Compound & Space group & expt. & Theory & V/N [A^3/atom] \\
\hline
RuNi & R-3m & - & MACE-MPA-0 (machine-learned potential) & 13 \\
Sn$_{4}$C$_{3}$Ge & R3m, no. 160 & - & DFT (PBE) & 19 \\
cesium zinc selenide Cs$_{6}$ZnSe$_{4}$ & P6$_{3}$mc, no. 186 & - & DFT (PBE) & 42 \\
SnGeSi$_{2}$O$_{8}$ & C2, no. 5 & - & rigid-ion Morse (force field) & 20 \\
Fe3Si & Fm-3m & volume 11.24 Å³/atom (diffraction) & DFT (PBE) & 11 \\
NiPd intermetallic & P-3m1, no. 164 & - & SevenNet-0 (machine-learned potential) & 13 \\
TlGaSeTe & P-3m1, no. 164 & - & PBE+D3(BJ) & 30 \\
Ta6CN2 & P-31m & - & DFT (PBE) & 14 \\
BaHf₂O₆Sr & I4̄2m & - & MACE-MPA-0 (machine-learned potential) & 14 \\
cubic perovskite KTO & - & volume 12.69 Å³/atom (298 K, diffraction) & SevenNet-0+D3(BJ) (machine-learned potential) & 13 \\
Ga$_{3}$PAs$_{2}$ & P6$_{3}$mc, no. 186 & - & PET-OMat-S+D3(BJ) (machine-learned potential) & 22 \\
1T-titanium diselenide & - & volume 21.60 Å³/atom (diffraction) & PBE+D3(BJ) & 20 \\